hybrid DFT (HSE06) run on Cs2Sb2OF10 (space group P2/c, No. 13) finished: calculated E_gap = 6.36 eV
r²SCAN+U run on strontium cerium titanium oxide SrCe3Ti4O12 (space group Pm, No. 6) finished: calculated E_gap = 0.07 eV
hybrid DFT (HSE06) run on KSnPS4 (space group P21/c) finished: calculated E_gap = 2.56 eV
DFT (r2SCAN) run on BiY6P3S2 (space group C2/m, No. 12) finished: calculated E_gap = 0.00 eV
hybrid DFT (HSE06) run on ReO2F3 (space group P21/c, No. 14) finished: calculated E_gap = 5.29 eV
hybrid DFT (HSE06) run on platinum indium telluride Pt2InTe3 (space group P-3m1, No. 164) finished: calculated E_gap = 0.00 eV
hybrid DFT (HSE06) run on rubidium promethium telluride RbPmTe2 (space group R-3m, No. 166) (remark: 4f levels left out) finished: calculated E_gap = 1.90 eV
DFT (r2SCAN) run on intermetallic Ce6PuCoSn2 (space group Fm-3m, No. 225) finished: calculated E_gap = 0.00 eV
hybrid DFT (HSE06) run on rubidium copper fluoride Rb2CuF5 (space group P4/mmm, No. 123) finished: calculated E_gap = 3.59 eV
r²SCAN+rVV10 run on silver indium sulfide AgInS2 (space group P3m1, No. 156) finished: calculated E_gap = 0.00 eV; vs experiment: AgInS2 (tetragonal chalcopyrite, I-42d): band gap 1.87 eV
GW (G0W0@r²SCAN) run on BaAl2Sb2O7 (space group R32) finished: calculated E_gap = 5.70 eV
r²SCAN+rVV10 run on C16H16N2O4Se (space group C2/c, No. 15) finished: calculated E_gap = 1.90 eV
hybrid DFT (HSE06) run on manganese vanadium fluoride MnVF6 (space group P-1, No. 2) finished: calculated E_gap = 2.43 eV
DFT (r2SCAN) run on strontium silver rhodium oxide SrAg3Rh4O12 (space group Im-3, No. 204) finished: calculated E_gap = 0.00 eV
hybrid DFT (HSE06) run on AgCu2F6 (space group C2/m) finished: calculated E_gap = 0.58 eV
hybrid DFT (HSE06) run on potassium copper bromide K3Cu2Br7 (space group I4/mmm, No. 139) finished: calculated E_gap = 0.00 eV
r²SCAN+rVV10 run on As2O3 (space group P42/n) finished: calculated E_gap = 3.83 eV; vs experiment: As2O3 (phase not stated): band gap 4.0 eV (approximate value)
hybrid DFT (HSE06) run on lithium indium zirconium sulfide LiInZrS4 (space group Imma, No. 74) finished: calculated E_gap = 2.07 eV
r²SCAN+rVV10 run on LaIn2Bi3 (space group Cmmm) finished: calculated E_gap = 0.00 eV
hybrid DFT (HSE06) run on silver gallium telluride AgGaTe2 (space group P-4m2, No. 115) finished: calculated E_gap = 0.55 eV; vs experiment: AgGaTe2 (I-42d): band gap 1.32 eV
hybrid DFT (HSE06) run on cesium rubidium osmium oxide CsRbOs2O8 (space group C2/m, No. 12) finished: calculated E_gap = 1.50 eV
hybrid DFT (HSE06) run on TlClO4 (space group Pnma, No. 62) finished: calculated E_gap = 6.21 eV
hybrid DFT (HSE06) run on CsLi2AcSb2 (space group P-3m1) finished: calculated E_gap = 1.24 eV
hybrid DFT (HSE06) run on C6H12Cl4Hg2N4 (space group Fddd, No. 70) finished: calculated E_gap = 3.75 eV